Calculated properties

## Pd3Zn2In2 (C2/m)
r2SCAN results
electrons per atom (filled shells, In 5p): 2.4
band centre from the Fermi level (filled shells, In 5p): -3.72 eV

## Na2 O7 Pu2 (P21/m)
r2SCAN+U results
energy above hull: 0.0 meV/atom
density: 6.88 g/cm³

## P3 Sn1 (R-3m)
r2SCAN results
width of hyperbolic range: 0.29 eV
mean interband ε2 from 800 to 2500 nm: 13

## TlFePaO5 (P-1)
r2SCAN+U results
calculated least direct gap: 0.63 eV
calculated band gap with spin-orbit coupling: 0.49 eV

## Y4AuPTe2 (P2/m)
r2SCAN+rVV10 results
states at Fermi level with spin-orbit coupling: 0.58 per eV per atom

## Cs1 Na1 P3 (Fmmm)
r2SCAN+rVV10 shifted to the HSE06 gap results
refractive index at 589 nm (along a): 2.67
refractive index at 589 nm (along b): 2.30
refractive index at 589 nm (along c): 3.97

## Mn3 O8 Pb2 (C2/m)
HSE06 results
sizes of the largest moments within atomic spheres (Mn): 2.64 μB

## Ca2TaIr4Ga3 (P-4m2)
r2SCAN results
volume: 18.6 Å³ per atom

## β-Cu7PSe6
r2SCAN results
volume: 18.2 Å³ per atom
observed: Cu7PSe6 (Pna21): volume 18.37 Å³/atom (diffraction)

## SrO3 (Aea2)
r2SCAN results
mean Bader basin volume (Sr): 16.9 Å³
mean Bader basin volume (O): 13.4 Å³

## Bi2 Er1 Na3 Se6 (C2/m)
r2SCAN+rVV10 results
remark: 4f levels left out
calculated band gap: 2.10 eV

## Pt3 Rh1 (P4/mmm)
r2SCAN results
formation energy: -0.03 eV per atom

## Au2 Ba1 Sn1 Te4 (I222), recoil-free γ-ray resonance absorption by tin-119
r2SCAN+rVV10 results
isomer shift against CaSnO3 or SnO2 (Sn): 1.95 mm/s
quadrupole splitting (Sn): 0.10 mm/s
field gradient Vzz (Sn): 1.00 ×10²¹ V/m²
field gradient's asymmetry (Sn): 0.99

## hexagonal Ge2Sb2Te5 (P-3m1)
r2SCAN+rVV10 results
electron effective mass: 0.16 electron masses

## Sr2NiRhO6 (I4/m)
r2SCAN+U results
electron mass (in the ab plane): 6.1 m_e
electron mass (along c): 4.2 m_e

## β-Na3AlH6 (Fm-3m)
r2SCAN results
elastic constant (C11): 65.7 GPa
elastic constant (C12): 15.8 GPa
elastic constant (C44): 12.0 GPa

## Hf1 N4 Zr4 (I4/m)
r2SCAN results
elastic constant (C16): 3.6 GPa

## NiTeSe (P3m1)
r2SCAN+rVV10 results
states at the Fermi level: 0.41 per eV per atom

## Ag1 Au1 Zn1 Zr1 (F-43m)
r2SCAN results
mean Bader basin volume (Zr): 13.8 Å³
mean Bader basin volume (Ag): 19.2 Å³
mean Bader basin volume (Au): 23.5 Å³
mean Bader basin volume (Zn): 14.1 Å³

## C6H8Cu2I2N2 (P-1)
HSE06 results
calculated band gap: 2.97 eV

## tetragonal perovskite BaTiO3
HSE06 results
calculated band gap: 3.31 eV
observed: band gap 3.3 eV (n-type)

## Cd2 Ge1 P4 Si1 (I-4)
r2SCAN shifted to the HSE06 gap results
refractive index at 589 nm (across c): 3.56
refractive index at 589 nm (along c): 3.62

## AgAsS2 (Cc)
r2SCAN results
band centre from the valence band top (filled shells, S 3p): -3.36 eV

## Rh4 Zn1 (I4/m)
r2SCAN results
permittivity at 633 nm (ε1): -27
permittivity at 633 nm (ε2): 38

## elpasolite Cs2LiLaCl6 (Fm-3m)
r2SCAN+rVV10 shifted to the HSE06 gap results
refractive index at long wavelengths: 1.70
electronic permittivity: 2.90
refractive index at 589 nm: 1.72
Abbe number: 45
onset of direct absorption at 1 per μm: 6.41 eV
calculated onset above band gap: 0.08 eV

## La1 P2 Pt2 (P4/nmm)
r2SCAN results
electrons per atom (filled shells, La 5d): 2.2
band centre from the Fermi level (filled shells, La 5d): -3.44 eV
electrons per atom (filled shells, La 4f): 0.2
band centre from the Fermi level (filled shells, La 4f): -2.30 eV
electrons per atom (filled shells, Pt 5d): 8.8
band centre from the Fermi level (filled shells, Pt 5d): -4.25 eV

## Rb2TiTeO6 (R3)
r2SCAN results
field gradient Vzz (Ti): 0.49 ×10²¹ V/m²
field gradient's asymmetry (Ti): 0.00
quadrupole coupling size (Ti): 2.95 MHz
highest NQR line (Ti): 0.631 MHz
field gradient Vzz (Te): -1.05 ×10²¹ V/m²
field gradient's asymmetry (Te): 0.00

## Hf5 N6 Nb1 (C2/m)
r2SCAN results
states at the Fermi level per eV per atom of its element (Hf 5d): 0.39
states at the Fermi level per eV per atom of its element (Nb 4d): 0.47
states at the Fermi level per eV per atom of its element (N 2p): 0.088

## ZrCo4Al (F-43m)
r2SCAN results
mean Bader charge (Zr): 1.50 e
mean Bader charge (Co): -0.62 e
mean Bader charge (Al): 0.99 e

## Tl6OSe2 (C2/m)
r2SCAN+rVV10 results
volume: 27.9 Å³ per atom

## Fr2TlCrF6 (Fm-3m)
r2SCAN+U results
energy above hull: 0.0 meV/atom
density: 6.84 g/cm³
formation energy with spin-orbit coupling: -2.854 eV/atom

## Fr3BrF2 (Immm)
r2SCAN+rVV10 results
volume: 36.3 Å³ per atom